First-principles data

* rhombohedral MnBi2P2I2 [R-3m], biaxially strained by -1.5% in the (0001) plane: rev-vdW-DF2 atomic volume 27.1 Å³ per atom
* orthorhombic Cd3Mg4O7 [Imm2]: DFT (r2SCAN) distance from cadmium to the furthest atom in its first coordination sphere 2.221 angstrom
* triclinic ordered Rb0.5K0.5AsF6 [P-1], +1.6% equibiaxial strain in (001), other strain components zero: DFT (PBEsol) E_strained − E_unstrained 0.764 meV/atom, mean biaxial stress (tension positive) 0.479 GPa
* SbTaC2 [P3m1]: PBE+D3(BJ) DOS near E_F (about ±0.4 eV) 0.246 states/eV per atom
* PbSi5N8 [Pm], on the lattice of GeSi5N8: HSE06@PBE calculated minimum vertical band gap 3.092 eV
* monoclinic PtPd2Ni5Si8 [Pm]: PET-OMat-S (machine-learned potential) formation energy -0.49 eV per atom
* B20 CoSi, biaxially strained by -1% in the (001) plane: DFT (PBE) atomic volume 10.7 Å³ per atom
* orthorhombic ordered In0.4Ga0.6P0.8As0.2 [Imm2], biaxially strained by -0.8% in the (010) plane: PET-OMat-S+D3(BJ) (machine-learned potential) E_strained − E_unstrained 1.265 meV/atom, mean biaxial stress (tension positive) -1.144 GPa
* orthorhombic Ba2TiSnO6 [Amm2], +2.4% uniaxial strain parallel to [001]: DFT (PBEsol) E_strained − E_unstrained 4.215 meV/atom, σ (uniaxial, tension positive) 4.288 GPa
* GaAl2As3 [I-4m2], +2% uniaxial strain along [001], other dimensions held: GFN1-xTB (tight binding) lowest optical phonon frequency at Γ (imaginary shown as negative) 60.54 cm-1
* monoclinic Zr6Au2Cu [C2/m], applied [010]–[100] shear of +1.2%: EAM (force field) (remark: doubtful: it relaxed to a cell whose proportions differ from the given one's by over 8%) E_strained − E_unstrained 0.092 meV/atom, shear stress 0.116 GPa
* β-cristobalite SiO2 [Fd-3m], +2.4% uniaxial strain parallel to [111]: DFT (PBEsol) E_strained − E_unstrained 6.174 meV/atom, σ (uniaxial, tension positive) 4.913 GPa
* monoclinic Nb3TiO8 [C2/m]: MACE-MPA-0 (machine-learned potential) (remark: without LO-TO splitting) ω_max(Γ) 546 cm-1
* tetragonal Sc2YN3 [I4/mmm]: PET-MAD-S 1.6 (machine-learned potential) shear modulus (VRH average) 143.1 GPa, VRH Young's modulus 334.1 GPa, elastic constant C11 356.8 GPa, elastic constant C12 73.59 GPa, elastic constant C13 71.91 GPa, elastic constant C33 358.9 GPa
* orthorhombic RuCo3Si8 [Cmmm]: DFT (r2SCAN) DOS near E_F (about ±0.4 eV) 0.386 states/eV per atom
* monoclinic YSc4InN6 [C2/m], biaxially strained by +1.6% in the (001) plane: DFT (PBEsol) (remark: doubtful) electron effective mass m* 0.32 m0
* half-Heusler DyPtBi, biaxially strained by -0.75% in the (001) plane: DFT (PBE) atomic volume 25.7 Å³ per atom
* hexagonal ordered VS1.5Se0.5 [P-6m2], ordering with P-6m2 symmetry, 15% of pairs unlike: DFT-LDA (remark: doubtful: it includes the strain energy of another functional's geometry) formation energy -1.05 eV per atom
* cubic perovskite SrTiO3, biaxially strained by -3.6% in the (110) plane: DFT (PBE) mass density 5.234 g/cc, nearest-neighbor distance averaged over all atoms 2.081 angstrom, shortest Sr–neighbor distance in the first coordination shell 2.687 angstrom, distance from strontium to the furthest atom in its first coordination sphere 2.852 angstrom, strain component in the direction normal to (110) 2.328 % [experiment: unstrained SrTiO3 (Pm-3m): density 5.13 g/cm³ (synthetic)]
* O3-type NaCoO2: TPSS (remark: doubtful) reciprocal of the direction-averaged inverse hole effective mass 4.139 m0
* CsTlF3 [Fm-3m], -0.8% biaxial strain in the (110) plane: DFT (PBE) atomic volume 22.9 Å³ per atom
* BaMnSb2 [I4/mmm], -0.75% uniaxial strain along [110]: SevenNet-0 (machine-learned potential) atomic volume 31.0 Å³ per atom [experiment: unstrained BaMnSb2 (I4/mmm): volume 31.22 Å³/atom (diffraction)]
* AgSn [Pmmn]: DFT (r2SCAN) (remark: doubtful: it relaxed to a cell whose proportions differ from the given one's by over 8%) atomic volume 22.0 Å³ per atom
* ordered BaSn0.5Ge0.5S2, isolated sheet: DFT-LDA electron effective mass m* 0.29 m0